DFT results

PBE+SOC predicts that cubic perovskite CsHgF₃ has a volume of 19.6 Å³ per atom. When it is measured, the volume is 19.09 Å³/atom (diffraction).

rigid-ion Morse (force field) gives α-quartz GeO₂ (space group P3₂21) (+0.75% (112̄0) biaxial strain) a volume of 16.9 Å³ per atom. In experiments on unstrained GeO2 (P3121), the volume is 13.54 Å³/atom (298 K, diffraction).

rSCAN predicts that HfZrN₂ (space group P4/mmm) (6 GPa) has a volume of 11.5 Å³ per atom.

EAM (force field) gives FeCoNi2 (space group R-3m) (-1% biaxial strain in the (0001) plane) a volume of 11.0 Å³ per atom.

PET-MAD-S 1.6 (machine-learned potential) predicts that WNb₃Si₄ (space group Pm) (remark: doubtful: it relaxed to a cell whose proportions differ from the given one's by over 8%) has a volume of 14.9 Å³ per atom.

GFN1-xTB (tight binding) gives Sn3Si5 (space group P3m1) a volume of 25.6 Å³ per atom.

PBE+D3(BJ) gives InGaTe₂ (space group P3m1) a volume of 32.4 Å³ per atom.

PBE+U gives Ba3ScVO6 (space group C2/c) a volume of 15.9 Å³ per atom.

MACE-MPA-0 (machine-learned potential) gives TiO₂ (space group P3₁21) (-0.75% uniaxial deformation along [0001]) a volume of 19.7 Å³ per atom. Experiment gives unstrained TiO2 (P42/mnm) a volume of 10.39 Å³/atom (diffraction).

PBEsol gives Ge₃N₂P₂ (space group P2₁/m) a volume of 16.7 Å³ per atom.

MACE-MPA-0 (machine-learned potential) gives Co₂Ni₂GeSi₃ (space group Pm) (-3% (100) biaxial strain) a volume of 11.9 Å³ per atom.

LDA predicts that LaCo₂As₂ (space group I4/mmm) (+3% (001) biaxial strain) has a volume of 16.7 Å³ per atom. In experiments on unstrained LaCo2As2 (I4/mmm), the volume is 17.21 Å³/atom (298 K, diffraction).

PBE+D3(BJ) gives AlB₅N₃P₃ (space group Cm) (-2.4% (001) biaxial strain) a volume of 11.4 Å³ per atom.

AM05 gives VNbO₄ (space group P2₁) ((001)-layered antiferromagnetic order) (remark: doubtful) a volume of 10.8 Å³ per atom.

rev-vdW-DF2 predicts that TlAl2CSb (space group P4mm) has a volume of 22.6 Å³ per atom.

PBE gives RuIrCo (space group Imm2) a volume of 13.0 Å³ per atom.

PBE+D3(BJ) predicts that LuNbSe₄ (space group P6̄m2) has a volume of 23.3 Å³ per atom.

PBE+D3(BJ) predicts that TaMoN₂Br₂ (space group P6̄m2) has a volume of 15.5 Å³ per atom.

PBEsol gives Cd3SSeTe (space group P3m1) (-3% biaxial strain in the (11-20) plane) a volume of 28.1 Å³ per atom.

PBEsol predicts that Ga₃AlPAs₃ (space group Cm) (+1.6% (010) biaxial strain) has a volume of 22.6 Å³ per atom.

PBEsol predicts that Sr₂ZrPbO₆ (space group Pmm2) has a volume of 14.7 Å³ per atom.

PET-OMat-S (machine-learned potential) gives BiP₆ (space group C2/m) (+1% uniaxial deformation along [001]) a volume of 20.1 Å³ per atom.

PET-OMat-S (machine-learned potential) gives HfC (space group P6₃mc) (remark: doubtful: it relaxed to a cell whose proportions differ from the given one's by over 8%) a volume of 15.4 Å³ per atom.

PBEsol predicts that Cd₃Se₂Te (space group Cmc2₁) (-1% (010) biaxial strain) has a volume of 29.8 Å³ per atom.

vdW-DF gives ZrVS₄ (space group P6̄m2) a volume of 22.0 Å³ per atom.

CHGNet 0.3.0 (machine-learned potential) predicts that CaNi5 (space group P6/mmm) has a volume of 13.6 Å³ per atom.

r²SCAN predicts that Cs₂NaYCl₆ (space group P4/mmm) (ordering with P4/mmm symmetry, 33% of pairs unlike) has a volume of 31.7 Å³ per atom. Measurements on Cs2NaYCl6 (Fm-3m) find a volume of 30.97 Å³/atom (diffraction).

LDA gives MoSeTe (space group P6̄m2) (+2% (0001) biaxial strain) a volume of 22.6 Å³ per atom.

PBEsol gives 6H-ZnS (starting from P63mc structure 2) a volume of 19.2 Å³ per atom. Experiment gives ZnS (4-layer polytype, P63mc) a volume of 19.81 Å³/atom (diffraction).

PBEsol predicts that InNaO (space group P4/mmm) has a volume of 16.6 Å³ per atom.

PET-OMat-S (machine-learned potential) predicts that Cs₂PbSnI₆ (space group P4/m) has a volume of 49.7 Å³ per atom.

PBEsol gives Cu₂InAlO₄ (space group P3̄m1) (+1.5% (101̄0) biaxial strain) a volume of 11.9 Å³ per atom.